Simulation summary

Task: estimate the r²SCAN result for IrPt (space group I41/amd).
Answer: elastic Debye temperature 349.3 K

Q: What does HSE give for CrPd2O6 (space group C2/m, no. 12) (AFM stacking of FM (010) layers)?
A: The calculated band gap is 1.31 eV.

Q: What does PET-OMat-S (machine-learned potential) give for ordered PbS0.5Te0.5 (space group Cmmm, no. 65)?
A: The energy of formation is -0.46 eV per atom.

Task: estimate the BLYP result for FePt6Cu (space group P4/mmm, no. 123).
Answer: calculated band gap 0.00 eV

Task: estimate the r²SCAN result for RhCo7 (space group P-6m2, no. 187).
Answer: lattice constant a 5.041 Å, lattice constant c 4.060 Å, density 9.581 g/cm³ and mean distance to the nearest neighbour 2.479 Å

Task: estimate the PET-OMAD-S (machine-learned potential) result for ordered InAs0.25Sb0.75 (space group I-42m, no. 121).
Answer: elastic constant C44 27.83 GPa, Poisson's ratio (Hill average) 0.294, Vickers hardness (empirical estimate) 3.142 GPa, longitudinal speed of sound in a polycrystal 3.547 km/s, transverse speed of sound in a polycrystal 1.915 km/s and elastic Debye temperature 198.6 K

Q: What does GGA-PBEsol give for BaHgGe (space group P63/mmc, no. 194)?
A: The lowest optical phonon at the zone centre (negative if imaginary) is -33.34 cm⁻¹.

Task: estimate the LAK result for LiCrS2 (space group C2/m, no. 12) (remark: doubtful: it includes the strain energy of another functional's geometry).
Answer: energy of formation -1.27 eV per atom

Task: estimate the GGA-PBEsol result for B3AlN4 (space group Amm2, no. 38).
Answer: transverse speed of sound in a polycrystal 7.928 km/s and elastic Debye temperature 1364 K

Task: estimate the r²SCAN result for Ir2SnPb7 (space group Cm) (+0.5% biaxial strain in the (001) plane).
Answer: volume 26.5 Å³ per atom

Task: estimate the GGA-PBEsol result for Sr2Rh4NiP3 (space group P-4m2, no. 115).
Answer: lattice constant a 4.120 Å, lattice constant c 9.635 Å, density 7.498 g/cm³, mean distance to the nearest neighbour 2.516 Å, shortest distance from Rh to its first shell of neighbours 2.325 Å and longest distance from Rh to its first shell of neighbours 2.430 Å

Q: What does N12-SX give for CdSnBi2 (space group Fm-3m, no. 225)?
A: The calculated band gap is 0.00 eV.

Task: estimate the DFT-LDA result for CdInN (space group P4/nmm, no. 129).
Answer: density of states within about 0.2 eV of the Fermi level 0.168 states/eV per atom

Q: What does GGA-PBEsol give for RuNi2Cu5 (space group C2/m, no. 12)?
A: The reflectance at 589 nm is 66.20 %, the refractive index at 589 nm is 2.613, the extinction coefficient at 589 nm is 4.228, the refractive index at 193 nm is 1.268 and the extinction coefficient at 193 nm is 1.944.

Task: estimate the MACE-MPA-0+D3(BJ) (machine-learned potential) result for trigonal selenium (space group P3121, no. 152).
Answer: shear modulus (Hill average) 7.23 GPa, Young's modulus (Hill average) 19.41 GPa, energy relative to the P3221 structure 0.00 meV/atom and Poisson's ratio (Hill average) 0.343
Experimentally, it has a shear modulus of 9 GPa, a Young's modulus of 23.4 GPa (hexagonal, isotropic average from single-crystal elastic constants, ultrasonics) and a Poisson's ratio of 0.27 (from measured elastic constants, ultrasonic).

Task: estimate the MACE-MPA-0 (machine-learned potential) result for ordered Mg0.5Zn0.5Sc2Se4 (space group F-43m, no. 216) (ε_biax = +1% in the (001) plane, all other strains zero).
Answer: energy relative to the unstrained cell 1.872 meV/atom and mean in-plane stress, positive in tension 1.184 GPa

Q: What does HSE06+D3 give for C7H9N (space group Fdd2) (at 0.5 GPa)?
A: The longest distance from H to its first shell of neighbours is 1.093 Å and the change in volume is -4.467 %.

Task: estimate the r2SCAN+rVV10 result for Cu2CrSe4 (space group I-42m, no. 121).
Answer: lattice constant a 5.387 Å, lattice constant c 10.54 Å, density 5.374 g/cm³, mean distance to the nearest neighbour 2.293 Å, shortest distance from Cu to its first shell of neighbours 2.363 Å and longest distance from Cu to its first shell of neighbours 2.363 Å

Q: What does GGA-PBEsol give for CoNi5O8 (space group F-43m, no. 216) (remark: doubtful)?
A: The lattice constant a is 8.038 Å, the density is 6.143 g/cm³, the mean distance to the nearest neighbour is 1.886 Å, the shortest distance from Ni to its first shell of neighbours is 1.875 Å and the longest distance from Ni to its first shell of neighbours is 1.945 Å.

Q: What does PET-OMAD-S (machine-learned potential) give for AlNb4Mo5 (space group P4/mmm, no. 123)?
A: The volume is 16.1 Å³ per atom.

Task: estimate the PET-OMat-S (machine-learned potential) result for Pd2Ge3Si (space group Aem2) (remark: without LO-TO splitting).
Answer: top optical phonon 295 cm⁻¹

Q: What does vdW-DF-cx give for ScRh4In3 (space group R-3m, no. 166)?
A: The density of states within about 0.2 eV of the Fermi level is 0.540 states/eV per atom.

Q: What does SCAN give for Sr2LaTaO6 (space group C2/m) (remark: doubtful: it includes the strain energy of another functional's geometry)?
A: The energy of formation is -3.42 eV per atom.

Task: estimate the GGA-PBEsol result for V5Ge3 (space group P63/mcm) (-1.5% biaxial strain in the (0001) plane).
Answer: density of states within about 0.4 eV of the Fermi level 0.943 states/eV per atom, spin polarisation near the Fermi level -0.68 %, largest spin moment on one atom 0.252 μB, energy relative to the unstrained cell 8.764 meV/atom and mean in-plane stress, positive in tension -7.067 GPa

Q: What does HSEsol give for Pb2ScBiO6 (space group Fm-3m, no. 225)?
A: The calculated band gap is 3.57 eV.

Task: estimate the r²SCAN result for Mn3B (space group Pnma, no. 62).
Answer: calculated band gap 0.00 eV

Q: What does GGA-PBEsol give for InMgTiCl6 (space group P312, no. 149)?
A: The elastic constant C44 is 9.12 GPa, the largest spin moment on one atom is 0.766 μB, the Poisson's ratio (Hill average) is 0.316, the longitudinal speed of sound in a polycrystal is 3.436 km/s, the transverse speed of sound in a polycrystal is 1.782 km/s and the elastic Debye temperature is 199.7 K.

Task: estimate the r²SCAN result for Ta2Co3Ag2 (space group R3m, no. 160).
Answer: volume 15.2 Å³ per atom

Task: estimate the WC result for La2MnPt3As4 (space group P-4m2, no. 115) (non-spin-polarized) (remark: doubtful: it includes the strain energy of another functional's geometry).
Answer: energy relative to the ferromagnetic start 674.4 meV per Mn atom

Task: estimate the optB88-vdW result for Cd4SnSiO8 (space group P2/m) (at 4.5 GPa).
Answer: volume 12.0 Å³ per atom

Task: estimate the r²SCAN result for TaCo3 (space group R-3m, no. 166).
Answer: lattice constant a 5.109 Å, lattice constant c 18.59 Å, density 12.73 g/cm³, mean distance to the nearest neighbour 2.467 Å and shortest distance from Co to another atom 2.408 Å
As measured, it has a = 5.186, c = 18.87 Å (diffraction). As measured, TaCo3 (α, Cu3Au type, Pm-3m) has a density of 12.25 g/cm³ (X-ray density, metastable phase, X-ray diffraction).

Q: What does HLE16 give for MgTiIrGa (space group F-43m, no. 216) (remark: doubtful)?
A: The mean electronic relative permittivity is 26.18 and the long-wavelength refractive index (mean over directions) is 5.116.